[PBE+U] CuMn₂Ca₂O₅ (Cmmm): atomic volume = 13.0 Å^3/atom
[PBEsol] AuAgO (Cmme), at a pressure of 2.5 GPa: atomic volume = 16.5 Å^3/atom
[PBE] WZ indium phosphide: atomic volume = 26.4 Å^3/atom [measured: InP (F-43m): volume = 25.41 Å³/atom (diffraction)]
[PBEsol] Cd₂PI (R3m), biaxial ε_∥ = +1.5%, (0001) plane: atomic volume = 31.4 Å^3/atom
[MACE-MPA-0 (machine-learned potential)] Cr₂Ta₂CN₃ (C2/m): atomic volume = 9.5 Å^3/atom
[MACE-MPA-0 (machine-learned potential)] Al₃Ag (P4/mmm): atomic volume = 16.7 Å^3/atom
[PET-OMat-S (machine-learned potential)] Pb₂TlIr₂ (P3̄m1), under uniaxial strain of +1.2% in the [0001] direction: atomic volume = 22.6 Å^3/atom
[PET-MAD-S 1.6 (machine-learned potential)] Nb₂Zr₂HfN₅ (Cm), under uniaxial strain of -3% in the [010] direction: atomic volume = 11.5 Å^3/atom
[MACE-MPA-0+D3(BJ) (machine-learned potential)] Sc2InN3 (I4/mmm), +1.5% uniaxial strain along [110]: atomic volume = 11.8 Å^3/atom
[PBEsol] ZrTiN2 (C2/m), -4.5% uniaxial strain along [001]: atomic volume = 10.4 Å^3/atom
[PBEsol] Al₁₂CuNiPt₂ (P3m1), at a pressure of 20 GPa: atomic volume = 13.5 Å^3/atom
[LDA] InAl₅Sb₆ (P31m), biaxial ε_∥ = +1%, (0001) plane: atomic volume = 29.9 Å^3/atom
[MACE-MPA-0 (machine-learned potential)] TiNbSr₂O₆ (P4/mmm), at a pressure of 6 GPa: atomic volume = 12.6 Å^3/atom
[WC] AlGa₂N₃ (P3m1), P3m1 site ordering, fraction of unlike pairs = 33%: atomic volume = 11.2 Å^3/atom
[PBE] cubic potassium borohydride (F4̄3m), under uniaxial strain of +2% in the [110] direction: atomic volume = 12.7 Å^3/atom [measured: unstrained KBH4 (P42/nmc): volume = 12.01 Å³/atom (diffraction)]
[PBE] rock-salt chromium nitride (remark: not the ground state; doubtful): atomic volume = 8.9 Å^3/atom [measured: volume = 8.92 Å³/atom (diffraction)]
[PBEsol] SnCo₂Au (P6̄m2), FM state: atomic volume = 16.2 Å^3/atom
[MACE-MPA-0 (machine-learned potential)] Zn₃SSeTe (P3m1), biaxial ε_∥ = -0.5%, (0001) plane: atomic volume = 24.3 Å^3/atom
[PBE+D3(BJ)] SnGe₃ (R3m), biaxial ε_∥ = +2%, (112̄0) plane: atomic volume = 27.1 Å^3/atom
[r2SCAN] Pb4SeSTe2 (P4/mmm): atomic volume = 31.7 Å^3/atom
[PBEsol] TiZrLi₄Si₂O₁₀ (P4mm), biaxial ε_∥ = -1.2%, (001) plane: atomic volume = 10.4 Å^3/atom
[SevenNet-l3i5 (machine-learned potential)] gamma′-Fe₄C: atomic volume = 10.7 Å^3/atom
[LDA] A15 PdV₃ (Pm3̄n): atomic volume = 13.1 Å^3/atom [measured: volume = 13.96 Å³/atom (diffraction)]
[PET-OMAD-S (machine-learned potential)] Ge₃Si (P4̄m2): atomic volume = 22.0 Å^3/atom
[PET-OMAD-S+D3(BJ) (machine-learned potential)] wurtzite gallium antimonide (P6₃mc), biaxial ε_∥ = -1%, (0001) plane: atomic volume = 27.0 Å^3/atom
[rev-vdW-DF2] AlB₃N₃P (Imm2), at a pressure of 3 GPa: atomic volume = 10.7 Å^3/atom
[PBEsol] Mo₄NbTaP₆ (Cm), biaxial ε_∥ = -4.5%, (100) plane: atomic volume = 14.0 Å^3/atom
[MACE-MPA-0 (machine-learned potential)] Hf3P2S3 (P-62m), -0.5% biaxial strain in the (0001) plane: atomic volume = 18.8 Å^3/atom
[PET-OMAD-S+D3(BJ) (machine-learned potential)] ε-InSe (P-6m2), +2% biaxial strain in the (0001) plane: atomic volume = 28.0 Å^3/atom
[r2SCAN] Ta5NbC2N4 (Cm), +3% uniaxial strain along [001]: atomic volume = 11.8 Å^3/atom
[PET-OMat-S (machine-learned potential)] NbTaN₂ (P3m1), at a pressure of 5 GPa: atomic volume = 13.1 Å^3/atom
[Buckingham (force field)] rutile titanium dioxide (P4₂/mnm): atomic volume = 10.1 Å^3/atom [measured: volume = 10.38 Å³/atom (diffraction)]